Calculated properties

crystal  space group  theory  computed band gap [eV]  experiment
CsKSe  F-43m  revTPSS  2.3  -
B1 cerium monotelluride  -  DFT-HSE06  0.0  -
Pb3S2Se  P-3m1  DFT-HSE06  0.9  -
HfO2  P21212  HSEsol  5.3  HfO2 (P21/c): band gap 5.9 eV